Calculated properties

Crystal, Space group, System, Theory, Remark, Result, measured
6H-SiC, P6_3mc, "neutral C antisite on the Si site (C_Si) (site 1 of 3), periodic cell with 48 atoms", r2SCAN, -, calculated largest Eg near the Fermi energy 1.779 eV; calculated gap between the highest occupied and lowest unoccupied levels 1.779 eV, "undoped SiC (6H, P63mc): band gap = 3.0 eV (UV-Vis-NIR transmission)"
Sr2NF, -, "slab cut parallel to the (11-20) plane, ≈8-Å-thick layer, film plane {110} in the underlying cubic frame, outermost F exchanged for Br", PBE, -, average nearest-neighbor distance ⟨dNN⟩ 2.500 Å; thickness between the outermost atoms 7.282 Å; shortest interatomic distance between a substituted site and the remainder of the film 3.210 Å, -
Li3MgAg4, Im-3m, -, PBE, doubtful, D(E) averaged from about 0.4 eV below to about 0.4 eV above EF 0.314 states/eV per atom, -
LiNiOS, R3m, -, PBEsol, -, cell parameter a 3.043 Å; lattice constant c 16.50 Å; density 4.279 g/cc; average nearest-neighbor distance ⟨dNN⟩ 2.055 Å; minimum interatomic distance 1.981 Å, -
AgCuIn4, I422, -, PBEsol, -, incompressibility 74 GPa, -
Ti2C, I4_1/amd, "O replacing C (O_C), substituted fraction x = 1/8", RPBE, doubtful: it includes the strain energy of another functional's geometry, ΔE_sub -2.89 eV, -
ZrCl, -, atomically thin sheet, PBE, -, E_vac − EF 3.85 eV, -
TaNbCN, Cm, "(010) surface, 7.5 Å film", PET-MAD-S 1.6 (machine-learned potential), -, surface formation energy 3.29 J m-2, -